Computed values

crystal, space group, case, theory, remark, result, experimental value
cubic NbLi3S4, P-43m, -, HSE06@PBE, -, calculated smallest valence-to-conduction band gap at the same k-point 4.343 eV, -
trigonal Rb3As5O9, P31m, -, MACE-MPA-0 (machine-learned potential), without LO-TO splitting, ω_max(Γ) 802 cm⁻¹, -
orthorhombic TiSnPb2O6, Pmm2, +6.75% [100]/[001] shear strain, HSE, -, calculated energy gap 3.11 eV, -
tetragonal Sn3SrBa2O9, P4/mmm, under biaxial strain of +3% in the (001) plane, GGA-PBEsol, -, a-axis lattice constant 4.228 angstrom; unit-cell edge length c 12.12 angstrom; volumetric mass density 6.610 g/cm³; average nearest-neighbor distance ⟨d_NN⟩ 2.236 angstrom; shortest bond length from Ba to its first coordination sphere 2.940 angstrom; longest Ba–X distance (X = first-shell neighbor) 2.989 angstrom, -
monoclinic Ge3SiO8, P2, under biaxial strain of -0.5% in the (001) plane, rigid-ion Morse (force field), -, cell volume per atom 9.1 Å3/atom, -
cubic RuAl2, Fm-3m, -, PET-OMat-S (machine-learned potential), -, G_VRH 34.79 GPa; Young's modulus E in the Hill approximation 95.69 GPa; c11 176.0 GPa; c12 103.7 GPa; c44 33.90 GPa; ν (Hill average) 0.375, -
orthorhombic Sn4CoLu, Cmmm, -, GGA-PBE, -, cell volume per atom 22.9 Å3/atom, -
trigonal CrWTaC, P-3m1, -1.2% [0001] uniaxial strain, optB88-vdW, -, cell volume per atom 13.1 Å3/atom, -
GaAlS3, Cm, -, SevenNet-0+D3(BJ) (machine-learned potential), -, cell volume per atom 18.8 Å3/atom, -
orthorhombic PtCoW2, Pmm2, -, optB86b-vdW, -, cell volume per atom 14.3 Å3/atom, -
cubic AlNaCs2Cl6, Fm-3m, -, r²SCAN, -, electron effective mass 0.45 mₑ, -
GeSe, -, sheet, GGA-PBE, -, VBM depth below vacuum 4.51 eV, -
tetragonal TiCdO2S, P4/mmm, -, MACE-MPA-0 (machine-learned potential), -, c44 25.71 GPa; ν (Hill average) 0.291; longitudinal wave speed c_L in a polycrystal 6.193 km s⁻¹; polycrystalline transverse sound velocity 3.364 km s⁻¹; Θ_D (elastic) 454.5 K, -
hexagonal Ga2SeS, P-6m2, -, revPBE+D3(BJ), -, directional harmonic mean hole mass ⟨1/m_h*⟩⁻¹ 0.314 mₑ, -
Sc2AlN3, Immm, +3% biaxial strain in the (001) plane, AM05, doubtful, electron effective mass 0.32 mₑ, -
tetragonal InBN2, P-4m2, "+1.5% [110] uniaxial strain, lateral dimensions fixed", HSE06@PBE, -, calculated energy gap 1.72 eV, -
InAlN2, I-42d, +1.2% biaxial strain in the (001) plane, GGA-PBEsol, -, E(ε) − E(0) 2.114 meV/atom; average in-plane stress (σ_xx + σ_yy)/2 (tensile > 0) 2.268 GPa, -
trigonal Se, P3121, under biaxial strain of +1.5% in the (0001) plane, DFT-LDA, -, cell volume per atom 23.5 Å3/atom, unstrained Se (P3121): volume = 26.10 Å³/atom (diffraction)
rutile GeO2, P42/mnm, -, DFT-LDA, -, low-frequency dielectric constant 12.9, "static permittivity = 14.5 (single crystal, in the basal plane, infrared reflectance)"
orthorhombic ZnIn2Ge, Cmcm, lattice parameters set to Na2ZnGe values, GGA-PBE, -, average nearest-neighbor distance ⟨d_NN⟩ 2.879 angstrom; average nearest-neighbor distance at the 13-coordinate In site 3.355 angstrom, -
BiSbSeTe2, -, "sheet, -3% biaxial strain in its plane", GGA-PBE, -, "directional harmonic mean hole mass ⟨1/m_h*⟩⁻¹ 0.276 mₑ; E(ε) − E(0) 14.71 meV/atom; average in-plane stress σ_2D (+ tensile, − compressive) -2.598 N/m", -
4H-ZnS, -, -, GGA-PBEsol, -, a-axis lattice constant 3.787 angstrom; unit-cell edge length c 12.40 angstrom; volumetric mass density 4.204 g/cm³; average nearest-neighbor distance ⟨d_NN⟩ 2.320 angstrom; shortest bond length from Zn to its first coordination sphere 2.319 angstrom; longest Zn–X distance (X = first-shell neighbor) 2.325 angstrom, "a = 3.82, c = 12.48 Å (4H); ZnS (phase not stated): density = 4.09 g/cm³ (298 K, CVD)"
tetragonal perovskite TiBaO3, -, "+1% [001] uniaxial strain, lateral dimensions fixed", GW (G0W0@PBEsol), -, calculated smallest valence-to-conduction band gap at the same k-point 3.880 eV, "unstrained TiBaO3 (P4mm): smallest direct gap = 3.05 eV (298 K, optical absorption)"
rhombohedral Hg2SeTe, R3m, +1% [0001] uniaxial strain, GGA-PBE, -, cell volume per atom 33.8 Å3/atom, -
monoclinic BiCo2CuO4, C2/m, -, GGA-PBEsol, -, a-axis lattice constant 12.76 angstrom; length of lattice vector b 2.930 angstrom; unit-cell edge length c 4.839 angstrom; volumetric mass density 8.411 g/cm³; average nearest-neighbor distance ⟨d_NN⟩ 1.968 angstrom; conventional unit-cell parameter β 97.53 °, -
B2 YZn, Pm-3m, -, DFT-LDA, without LO-TO splitting, ω_max(Γ) 152 cm⁻¹, -
HfTaNb2N4, C2/m, +1% uniaxial strain along [100], GGA-PBE, -, N(E) within ~0.2 eV of E_F 0.309 states/eV per atom; E(ε) − E(0) 0.929 meV/atom; longitudinal stress in uniaxial tension (+) or compression (−) 2.834 GPa, -
monoclinic Ni2PtCoSi4, Pm, -, MACE-MPA-0 (machine-learned potential), -, cell volume per atom 12.8 Å3/atom, -
monoclinic Fe3Ba2O5, P2/m, -, PBE+U, -, a-axis lattice constant 4.136 angstrom; length of lattice vector b 3.856 angstrom; unit-cell edge length c 10.36 angstrom; conventional unit-cell parameter β 101.5 °, -
orthorhombic Ta2O5, Pmmn, -, GGA-PBE, doubtful: it includes the strain energy of another functional's geometry, total energy with respect to the C2/m structure -88.13 meV/atom, -
monoclinic CuRhCo6Ta4, Cm, under 1.5 GPa, SevenNet-l3i5 (machine-learned potential), -, cell volume per atom 13.1 Å3/atom, -
Al2PSb, P3m1, -1% uniaxial strain along [11-20], CHGNet 0.3.0 (machine-learned potential), without LO-TO splitting, ω_max(Γ) 360 cm⁻¹, -